Formula; Symmetry; System; lab value; Theory; Remark; Computed band gap [eV]
CoCeGe3; I4mm, tetragonal; +1% [100] uniaxial strain, lateral dimensions fixed; unstrained CoCeGe3 (BaNiSn3 type, I4mm): band gap = 0 eV (a metal, no gap); PBEsol; -; 0.00
Ta4CN3; P2/m, monoclinic; -; -; LDA; -; 0.00
Zr2N2Te; P63/mmc, hexagonal; under 5 GPa; -; HSE06; -; 0.00
Zn2Hg2Se3Te; Pm, monoclinic; -; -; PBEsol; -; 0.00
In2Cu3Ag; P3m1, trigonal; -; -; HSE06; -; 0.00
LiSc2TaO6; R3; +2.25% biaxial strain in the (0001) plane, other dimensions held; -; HSE06; -; 5.91
SrCaTe2; P4/mmm; -; -; MS0; -; 2.23
In3BP4; P-4m2; -; -; r2SCAN; -; 0.49
W2InKO8; P-3m1, trigonal; -; -; HSE06; -; 6.28
TiSiC2; P-4m2, tetragonal; -; -; mTASK; -; 0.79
Y2SiTe; I41/amd; on the lattice of Y2SiSe; -; HSE06; -; 0.00
SrZn2MgGa; I4mm; -; -; r²SCAN-L; -; 0.00
1T-WS2; P-3m1, trigonal; -; WS2 (layered hexagonal): band gap = 1.35 eV (indirect, bulk); HISS+SOC; -; 0.00
Cd2InN; R-3m; on the lattice of Mg2InN; -; HSE03; -; 0.00
HfSe; I41md; on the lattice of HfS; -; optB86b-vdW; -; 0.00
Al4InN5; R-3m, rhombohedral; ε_biax = +1.6% in the (0001) plane, all other strains zero; Al0.8In0.2N (alloy, P63mc): band gap = 4.24 eV (film, along c, 300 K, spectroscopic ellipsometry); HSE06; -; 3.99
KTaO3; Cmmm; -; KTaO3 (perovskite): band gap = 3.5 eV (indirect); HSE06; -; 3.63
Sn2CdBeSbAs3; Cm, monoclinic; under biaxial strain of -2.4% in the (001) plane; -; HSE06; doubtful: the gap is so narrow that the bands may be crossed or inverted; 0.14
SnAgCuY2; Amm2, orthorhombic; under 2 GPa; -; HSE06; -; 0.00
GaInTiY; F-43m, cubic; -; -; HSE06; not the ground state; 0.00
Zn2Mg2STe3; Pmm2, orthorhombic; -; -; SCAN; -; 1.53
LuC8; P6/mmm, hexagonal; -; -; HSE06; -; 0.00
AlIn4N5; R3m, rhombohedral; -; -; r²SCAN+rVV10+SOC; -; 0.29
SnZnSe3; R-3, rhombohedral; -; -; HSE06; -; 1.14